How well do first-principles methods describe Li3Fe2(AsO4)3 (P21/c)?

Volume. Experiment gives 11.73 Å³/atom (diffraction). Calculations give 11.82 Å³/atom with r2SCAN+U.